Task: estimate the HISS result for OsGe in P213, #198.
Answer: calculated lowest direct bandgap 1.282 eV

Task: estimate the r2SCAN result for SrAl in Pm-3m, #221.
Answer: ρ 3.093 g/cc, average nearest-neighbor distance ⟨dNN⟩ 3.419 Å, lattice parameter a 3.948 Å and average distance from the Al site to its 8 nearest neighbors 3.419 Å
In the lab, SrAl (phase not stated) shows a density of 2.782 g/cm³ (X-ray density).

Q: What does r²SCAN-L give for PtRhCuAl3 in Pmm2, #25?
A: The calculated electronic band gap is 0.00 eV.

Q: What does r2SCAN give for AgZn2AlSe3S in Cm, #8?
A: The Se–neighbour distance averaged over the 4 closest atoms is 2.489 Å and the S–neighbour distance averaged over the 4 closest atoms is 2.376 Å.

Task: estimate the DD-r²SCANH result for CdI2-type NiO2.
Answer: calculated lowest direct bandgap 2.040 eV

Task: estimate the LDA result for Sr in Fm-3m, #225.
Answer: calculated electronic band gap 0.00 eV
Experiment gives it a band gap of 0 eV (a metal, no gap).

Q: What does r²SCAN+rVV10+SOC give for Ga4GeBi2Se in I-42m, #121?
A: The enthalpy of formation is -0.10 eV atom⁻¹.

Task: estimate the SOGGA result for Cd4BeSeTe4 in I-4m2, #119.
Answer: lowest optical phonon frequency at Γ (imaginary shown as negative) 27.48 1/cm

Task: estimate the r2SCAN result for Ge8S3Se4Te in R3m (remark: doubtful: the gap is so narrow that the bands may be inverted).
Answer: me* 0.25 m0

Q: What does LAK give for RbTlInNbTe4 in I222, #23 (on the lattice of CsTlInNbTe4)?
A: The calculated lowest direct bandgap is 1.432 eV.

Task: estimate the PET-OMAD-S (machine-learned potential) result for wurtzite CdS in P63mc, #186 (-2% uniaxial strain along [11-20]).
Answer: E_strain 1.485 meV per atom and σ (uniaxial, tension positive) -0.975 GPa

Task: estimate the GFN1-xTB (tight binding) result for Al5P2As2Sb in R3m, #160 (at 3 GPa).
Answer: lowest optical phonon frequency at Γ (imaginary shown as negative) -32.00 1/cm

Q: What does r2SCAN give for ordered SrS0.5Se0.5 in R3m, #160?
A: The average volume per atom is 29.5 A^3/atom.

Task: estimate the HSE06 result for ordered Sc0.75Al0.25N in Cmmm, #65.
Answer: calculated lowest direct bandgap 1.321 eV

Task: estimate the r2SCAN result for Ga3AlBN5 in R3m, #160.
Answer: ρ 5.192 g/cc, average nearest-neighbor distance ⟨dNN⟩ 1.814 Å, lattice parameter a 3.062 Å, cell length c 37.47 Å and average distance from the N site to its first coordination shell 1.875 Å

Q: What does r²SCAN+D3(BJ) give for Ti2V2W3 in R-3m, #166?
A: The average volume per atom is 15.0 A^3/atom.

Q: What does PBEsol+DMFT give for Rb2MnCl5Br in I4mm, #107?
A: The calculated electronic band gap is 1.56 eV.

Q: What does PBEsol give for Sr3PCl3 in Pm-3m, #221?
A: The average volume per atom is 30.1 A^3/atom.

Task: estimate the HSE06 result for MgHgZn2S4 in R3m (+2.4% biaxial strain in the (0001) plane).
Answer: lowest optical phonon frequency at Γ (imaginary shown as negative) 34.93 1/cm

Task: estimate the HSEsol result for ScMoN3 in Ama2, #40.
Answer: calculated electronic band gap 1.63 eV

Task: estimate the rev-vdW-DF2 result for NbRu2Al in Fm-3m (+1.5% biaxial strain in the (001) plane).
Answer: calculated electronic band gap 0.00 eV

Task: estimate the HSE06 result for Ti2V2C3 in I4/mmm, #139.
Answer: calculated electronic band gap 0.00 eV

Q: What does PBEsol give for RuCoPbO6 in P312 (at 6 GPa) (remark: doubtful)?
A: The average volume per atom is 11.3 A^3/atom.

Q: What does HSE06 give for rock-salt InN in Fm-3m (+1% uniaxial strain along [111])?
A: The average volume per atom is 12.5 A^3/atom.
In the lab, unstrained InN (P63mc) shows a volume of 15.39 Å³/atom (diffraction).